Simulation summary

According to SevenNet-l3i5 (machine-learned potential), orthorhombic Fe-Co-Pd-Ni compound FeCoPdNi (No. 47) has a volume of 12.3 Å³ per atom. At the GGA-PBE level, monoclinic silver copper tin antimonide (Ag10Cu2Sn3Sb) (No. 6) shows a volume of 18.7 Å³ per atom. At the SevenNet-l3i5+D3(BJ) (machine-learned potential) level, tetragonal Cd4PbS4Se (No. 119) (+3% equibiaxial strain in (100)) shows a volume of 28.6 Å³ per atom. Experimentally, Ti (P63/mmc) has a volume of 17.66 Å³/atom (diffraction). According to GGA-PBE, alpha-Ti (No. 194) has a volume of 17.4 Å³ per atom. At the PBE+D3(BJ) level, cubic cesium cadmium lead bromide (Cs2CdPbBr6) (No. 225) (-1% equibiaxial strain in (001)) shows a volume of 37.3 Å³ per atom. As measured, Ca2SiO4 (Pnma) has a volume of 13.72 Å³/atom (diffraction). At the GGA-PBEsol level, gamma-Ca2SiO4 (Pnma) shows a volume of 13.6 Å³ per atom. Measurements on unstrained NiFe (P4/mmm) find a volume of 11.49 Å³/atom (diffraction). At the EAM (force field) level, hexagonal Ni-Fe compound NiFe (No. 187) (uniaxial strain ∥ [1-100]: -1.6%) shows a volume of 10.6 Å³ per atom. Experimentally, unstrained TiN (Fm-3m) has a volume of 9.51 Å³/atom (diffraction). At the PET-OMAD-S (machine-learned potential) level, rock-salt TiN (Fm-3m) (+3% biaxial strain in the (110) plane) shows a volume of 9.6 Å³ per atom. At the MACE-MPA-0 (machine-learned potential) level, rhombohedral Ni3Li2SbO8 (No. 166) (+3% equibiaxial strain in (0001)) shows a volume of 10.9 Å³ per atom. According to SevenNet-0+D3(BJ) (machine-learned potential), monoclinic hafnium zirconium titanium sulfide (Hf2ZrTiS8) (No. 10) has a volume of 20.7 Å³ per atom. According to PBE+U, rhombohedral strontium nickel oxide (SrNi3O4) (No. 167) has a volume of 12.2 Å³ per atom. At the PET-OMat-S+D3(BJ) (machine-learned potential) level, monoclinic cesium indium sulfide (CsInS3) (No. 14) shows a volume of 31.8 Å³ per atom. At the GGA-PBE level, rhombohedral Pt-Ga-Sn compound Pt2Ga3Sn (No. 160) shows a volume of 19.6 Å³ per atom. According to SevenNet-0 (machine-learned potential), trigonal ZnCd2S2Se (No. 156) (+2.25% equibiaxial strain in (0001)) has a volume of 26.0 Å³ per atom. According to SCAN, Nb2W2Mo (I4/mmm) (+4.5% biaxial strain in the (001) plane) has a volume of 17.4 Å³ per atom. According to GGA-PBE, hexagonal Co2OS (No. 187) (at a pressure of 10 GPa) has a volume of 10.0 Å³ per atom.